First-principles data

[r²SCAN] MgTiZn in P4/nmm, Cu_Mg, substituted fraction x = 1/8: ΔE_sub = 0.12 eV
[r²SCAN] ScTi5Co6 in Immm, (001) surface, 12.6 Å film (remark: doubtful): E_surf = 2.43 J m⁻²
[HSE] MnGe in P6/mmm: electronic density of states near the Fermi level (within about 0.2 eV) = 0.379 states/eV per atom, spin polarization P close to the Fermi level = -14.65 %, max. atomic spin moment m_s = 3.173 μ_B; vs experimental value: MnGe (P213): ordered moment = 1.81 μB (for Mn, in a model of a helix of constant moment, at 1.8 K, by neutron diffraction, on a powder)
[LDA] Hf2MoRu in P4/mmm, (110) surface, 11.4 Å film: computed electronic band gap = 0.00 eV
[HSE] CaPt2AlGe in P4/nmm, (100) surface plane, 6.1 Å thin film (remark: doubtful: it includes the strain energy of another functional's geometry): E_surf = 1.07 J m⁻²
[r²SCAN] HfZr3CN3 in P4mm, (110) surface plane, 11.4 Å thin film: average nearest-neighbor distance = 2.231 angstrom, separation of the film's two opposite outermost atomic planes = 9.413 angstrom, smallest interatomic separation = 2.145 angstrom
[PET-MAD-S 1.6 (machine-learned potential)] Pd3Ga in P6_3/mmc: volume per atom = 14.7 Å³/atom
[EAM (force field)] W7Ag in Cmmm, (100) surface plane, 4.7 Å thin film: E_surf = 2.69 J m⁻²
[LDA] BaRhSbF in P4/nmm: electronic density of states near the Fermi level (within about 0.4 eV) = 0.463 states/eV per atom
[HSE] TiRh3 in Pm-3m, Sr substituting for Rh, 1 in 24: electronic density of states near the Fermi level (within about 0.4 eV) = 0.533 states/eV per atom
[GGA-PBEsol] RhCu4Zn5 in P4/mmm, (110) surface plane, 8.3 Å thin film: electronic density of states near the Fermi level (within about 0.2 eV) = 0.399 states/eV per atom
[HSE03] TaCo3 in P6_3/mmc, (0001) surface plane, 6.2 Å thin film: magnetic moment per atom = 0.61 Bohr magnetons per atom